DFT results

vdW-DF3-opt2 gives rock-salt SrTe a shear modulus (isotropic average) of 22.4 GPa, an orientation-averaged Young's modulus of 55.6 GPa, an isotropic Poisson's ratio of 0.241, an elastic modulus C11 of 88.4 GPa, an elastic modulus C12 of 9.5 GPa and an elastic modulus C13 of 9.5 GPa. r2SCAN+D3 gives O5PRbTi [Pna21, #33] a mean atomic volume of 13.8 Å³/atom. Experimentally, O5PRbTi (Pna21) has a volume of 13.91 Å³/atom (293 K, diffraction). r2SCAN0 gives CeN [Fm-3m, #225] a lattice parameter along the a axis of 5.199 Å. As measured, CeN (Fm-3m) has a = 5.01 Å (NaCl type). rev-vdW-DF2 predicts that eta′-Cu6Sn5 has a shear modulus (isotropic average) of 35.9 GPa, an orientation-averaged Young's modulus of 94.2 GPa, an isotropic Poisson's ratio of 0.312, an elastic modulus C11 of 140 GPa, an elastic modulus C12 of 59.1 GPa and an elastic modulus C13 of 55.8 GPa. When it is measured, the shear modulus is 35.9 GPa (ultrasonic pulse-echo), the Young's modulus is 85.56 GPa (293 K, static compression test) and the Poisson's ratio is 0.31 (ultrasonic pulse-echo). optB86b-vdW predicts that AuIn2 [Fm-3m] has an E_form of -0.22 eV per atom. When it is measured, the formation enthalpy is -18 kcal/mol (298.15 K). MS2 gives Bi2Mo3O12 [P21/c, #14] a lattice parameter along the a axis of 7.702 Å, a unit-cell parameter b of 11.418 Å, a length of lattice vector c of 11.881 Å and an interaxial angle β of 114.35 deg. r2SCAN0 gives rock-salt LiCl [Fm-3m] a mean atomic volume of 16.5 Å³/atom. As measured, it has a volume of 17.00 Å³/atom (diffraction). DFT (PBE) gives Bi5CsTi3 [P6/mmm, #191] a net magnetic moment μ of 0.00 Bohr magnetons per atom. r2SCAN0 predicts that YAB (Al3B4O12Y) [R32, #155] has a mean atomic volume of 8.8 Å³/atom. Experimentally, it has a volume of 9.02 Å³/atom (diffraction). B3LYP predicts that cubic Laves phase Fe2Lu has an E_form of 0.01 eV per atom. revPBE gives PbTe3Tl4 [I4/mcm, #140] an E_form of -0.35 eV per atom. HSEsol gives Ni3O6Te [R3, #146] an E_form of -1.35 eV per atom. Measurements on it find a formation enthalpy of -1265 kJ/mol (powder, 298 K, transpiration vapour pressure). PBE+D3 gives gamma′-Fe4N [Pm-3m, #221] an E_form of -0.05 eV per atom. As measured, it has a formation enthalpy of -10.5 kJ/mol (298 K). r2SCAN meta-GGA predicts that γ'-CMo has an E_form of 0.07 eV per atom. As measured, CMo (phase not stated) has a formation enthalpy of -2 kcal/mol, or -0.0434 eV/atom (298 K). DFT (PBE) predicts that zinc-blende AlP [F-43m] (remark: without LO-TO splitting) has a highest optical phonon frequency at Γ of 427 cm⁻¹. When AlP (F-43m) is measured, the zone-centre TO phonon is 54.5 meV (zincblende). SCAN gives orthorhombic GeS2 a calculated smallest direct band-gap energy E_g,dir of 2.78 eV.